Ti3Te4 (C2/m) by BEEF-vdW => mean density of states in a window of roughly ±0.2 eV centred on E_F 0.818 states/eV per atom
cesium potassium vanadium bromide (Cs₂KVBr₆) (#225) by AM05 => calculated bandgap energy 0.00 eV
SnGe₃S₂TeSe (#8), under 1 GPa pressure by DFT (PBEsol) => cell volume per atom 22.2 A^3/atom
chromium silver telluride (CrAg₃Te₄) (#215) by DFT (PBEsol) => mean density of states in a window of roughly ±0.2 eV centred on E_F 0.448 states/eV per atom, DOS spin polarization near E_F 58.11 %, largest on-site spin moment 1.865 Bohr magnetons
In3GaAs2Sb2 (Pmm2) by DFT (LDA) => Debye temperature Θ_D from the average sound velocity 227.6 K
SiCl4 (I-43m) by PBEsol+D3(BJ) => cell volume per atom 31.0 A^3/atom
PuBr3, sheet by PET-OMat-S (machine-learned potential) (remark: without LO-TO splitting) => top zone-centre optical mode 160 1/cm
B19 TiPt (#51) by LAK => calculated bandgap energy 0.00 eV
Sn₃Br₄I₂ (#164), +1% equibiaxial strain in (0001) by r2SCAN+rVV10 => E(ε) − E(0) 0.599 meV per atom, mean in-plane stress (negative in compression) 0.276 GPa
In4SiC4 (P63mc) by DFT (PBEsol) => calculated bandgap energy 0.00 eV
NbAlRu intermetallic (#51) by SCAN+rVV10 => cell volume per atom 15.3 A^3/atom
RuPtNiAl intermetallic (#216) by hybrid DFT (HSE06) => softest optical mode frequency at q = 0 (negative if unstable) 100.8 1/cm
silver lithium titanium sulfide (Ag₂Li₂TiS₄) (#39) by MS-B86bl => hole eff. mass (directional harmonic avg.) 1.028 mₑ
chromium indium silicide (Cr₆InSi) (#200) by PET-OMat-S (machine-learned potential) => E_f 0.09 eV atom⁻¹
cesium bismuth hydride (CsBiH) (#12) by SCAN (remark: doubtful: the gap is so narrow that the bands may be crossed or inverted) => calculated bandgap energy 0.14 eV
VRh₈ intermetallic (#139), under 6 GPa pressure by DFT (PBEsol) => cell volume per atom 13.1 A^3/atom
Fe₃Ni₂ intermetallic (#139) by r2SCAN+rVV10 => magnetic moment per atom 1.91 μB/atom [measured: Fe0.6Ni0.4 (alloy, Fm-3m): saturation moment per atom = 1.82 μB]
HfZrMn₄ intermetallic (#216), parallel (FM) spin order by v2-sregTM => mean density of states in a window of roughly ±0.2 eV centred on E_F 0.837 states/eV per atom, DOS spin polarization near E_F 35.08 %, largest on-site spin moment 0.919 Bohr magnetons
AsOF (#9), +3% equibiaxial strain in (100) by rVV10 => hole eff. mass (directional harmonic avg.) 1.441 mₑ, E(ε) − E(0) 3.990 meV per atom, mean in-plane stress (negative in compression) 1.188 GPa
CuAu-ordered InGaP2 (P-4m2), +2.4% biaxial strain in the (001) plane by DFT (LDA) => electron effective mass 0.06 mₑ [measured: InGaP2 (alloy, F-43m): electron mass = 0.092 m_e (film, optically detected cyclotron resonance)]
Hf5SnN8 (F-43m) by DFT (r2SCAN) => elastic stiffness coefficient c44 129.3 GPa, ν_H 0.289, polycrystalline longitudinal sound velocity 6.024 km s⁻¹, v_t (polycrystal) 3.283 km s⁻¹, Debye temperature Θ_D from the average sound velocity 461.0 K
C₄H₄O₂ (#4), +3% equibiaxial strain in (001) by rVV10 => E(ε) − E(0) 0.753 meV per atom, mean in-plane stress (negative in compression) 0.409 GPa
MoRu₅ intermetallic (#65), +2% equibiaxial strain in (001) by DFT (PBEsol) => cell volume per atom 13.9 A^3/atom
VHfS4 (I-4) by hybrid DFT (HSE06) => magnetic moment per atom 0.17 μB/atom
palladium sulfide (PdS₂) (#58), +1.2% equibiaxial strain in (100) by SevenNet-l3i5 (machine-learned potential) => E(ε) − E(0) 2.120 meV per atom, mean in-plane stress (negative in compression) 1.550 GPa
Pb2SnSiP4 (I-4) by SOGGA11 (remark: doubtful: it relaxed to a cell whose proportions differ from the given one's by over 8%) => cell volume per atom 23.5 A^3/atom
titanium niobium boride (TiNb₃B₄) (#25) by DFT (LDA) (remark: doubtful: it includes the strain energy of another functional's geometry) => E_f -0.85 eV atom⁻¹
iron tin sulfide (Fe₃SnS₂) (#194) by rVV10 => softest optical mode frequency at q = 0 (negative if unstable) -44.50 1/cm
rock salt HfN (#225) by DFT (r2SCAN) => elastic stiffness coefficient c44 130.4 GPa, ν_H 0.255, polycrystalline longitudinal sound velocity 6.109 km s⁻¹, v_t (polycrystal) 3.502 km s⁻¹, Debye temperature Θ_D from the average sound velocity 513.5 K [measured: C44 = 150 GPa (295 K, neutron scattering), Poisson's ratio = 0.25 (cubic), Debye temperature = 421 K (calorimetric)]
TaPt₆Pb intermetallic (#38), +0.5% equibiaxial strain in (100) by DFT (PBEsol) => mean density of states in a window of roughly ±0.4 eV centred on E_F 0.526 states/eV per atom, E(ε) − E(0) 0.619 meV per atom, mean in-plane stress (negative in compression) 1.220 GPa
YOI (R-3m) by rev-vdW-DF2 => hole eff. mass (directional harmonic avg.) 0.694 mₑ, shear modulus (VRH average) 20.83 GPa, E_Hill 52.96 GPa, elastic stiffness coefficient c11 111.7 GPa, elastic stiffness coefficient c12 36.34 GPa
lithium magnesium cadmium nitride (Li₂MgCdN₂) (#160) by HSEsol => calculated direct band gap 1.453 eV, hole eff. mass (directional harmonic avg.) 0.556 mₑ